Calculated properties

tetragonal LiAlSn2P4 (lithium aluminum tin phosphide) in I-4, at 3 GPa
functional: PET-OMat-S (machine-learned potential)
volume: 22 Å³/atom

monoclinic Ag3Au3Sn2 intermetallic in Pm
functional: WC
remark: doubtful: it includes the strain energy of another functional's geometry
formation energy: -0.1 eV/atom

Sn2GeSe6 in P-31m
functional: rev-vdW-DF2
remark: without LO-TO splitting
highest zone-center phonon: 246 cm-1

tetragonal ordered PbHf0.5Ti0.5O3 in P4mm, -0.75% biaxial strain in the (100) plane
functional: GGA-PBE
hole mass (harmonic mean over directions): 0.552 m_e
energy relative to the unstrained cell: 1.162 meV/atom
mean in-plane stress, positive in tension: -1.512 GPa

cubic FeO (iron oxide) in Fm-3m
functional: r²SCAN
density of states within about 0.2 eV of the Fermi level: 0.608 states/eV per atom
mean Fermi velocity: 3.318 10⁵ m/s
spin polarisation near the Fermi level: -99.92 %
largest spin moment on one atom: 3.678 μB
experimental value: ordered moment = 4.03 μB (for Fe, for the composition Fe₀.₉₉O, at 8 K, by neutron diffraction, on a powder)

cubic Pb3HgVP4 (lead mercury vanadium phosphide) in P-43m, at 8 GPa
functional: rev-vdW-DF2
calculated band gap: 0.0 eV

tetragonal LaAgTa2O7 (lanthanum silver tantalum oxide) in I-4m2, -3% uniaxial strain along [110], other dimensions held
functional: r²SCAN+D3(BJ)
electron effective mass: 0.54 m_e

cubic Cu2O (copper oxide) in Pn-3m, +3% biaxial strain in the (111) plane, other dimensions held
functional: rigid-ion Morse (force field)
energy relative to the unstrained cell: 15.68 meV/atom
mean in-plane stress, positive in tension: 5.964 GPa

rhombohedral PbGeAs2 in R3m
functional: LDA
remark: doubtful: it includes the strain energy of another functional's geometry
formation energy: 0.2 eV/atom

YF3 in Pm-3m
functional: GGA-PBEsol
electron effective mass: 0.66 m_e

cotunnite-type ZrO2
functional: GGA-PBE
formation energy: -3.3 eV/atom
experimental value: ZrO2 (phase not stated): formation enthalpy = -1080 kJ/mol (298 K)

2H-AlP
functional: GFN1-xTB (tight binding)
elastic constant C44: 30.37 GPa

Ge8S2Se5Te in Pm
functional: r²SCAN
remark: doubtful: it includes the strain energy of another functional's geometry
formation energy: -0.2 eV/atom

orthorhombic SnSi2O6 in C222, at 4 GPa
functional: MACE-MPA-0 (machine-learned potential)
volume: 16 Å³/atom

cubic perovskite ZrPbO3, started as Pm-3m
functional: HSE06@PBE
calculated smallest direct gap: 3.479 eV

monoclinic ordered Ga1.5Al1.5NP2 in Cm, -1.6% biaxial strain in the (010) plane
functional: LDA
volume: 16 Å³/atom